Computed values

Formula & Symmetry & observed & Theory & Volume [Å³/atom] \\
\hline
rhombohedral B2SbAs & R3m, #160 & - & r2SCAN meta-GGA & 15.9 \\
Ni2Cu3 & Immm & - & DFT (PBE) & 11.5 \\
Mn2InB2 & Cmmm & - & PET-OMat-S (machine-learned potential) & 10.6 \\
CsCl-type cesium bromide & Pm-3m, #221 & - & r2SCAN meta-GGA & 40.4 \\
table salt & - & volume 22.43 Å³/atom (diffraction) & PBE+D3(BJ) & 21.6 \\
cubic ordered CdTe0.75S0.25 & P-43m, #215 & - & RPBE+D3 & 32.6 \\
Ta3Nb3C5N & Pm & - & DFT (PBE) & 12.0 \\
HfTiGeSi3 & C2 & - & MACE-MPA-0 (machine-learned potential) & 15.5 \\
In3AlGa2Se6 & Cm & - & PBE+D3(BJ) & 24.2 \\
orthorhombic ordered In0.5Ga0.5As0.5P0.5 & Pmn2_1, #31 & - & DFT (PBEsol) & 24.0 \\
cubic ordered Al0.25Ga0.75Sb & P-43m, #215 & - & DFT (PBE) & 30.1 \\
monoclinic H16AsP3F4 & Cm, #8 & - & SevenNet-l3i5+D3(BJ) (machine-learned potential) & 20.0 \\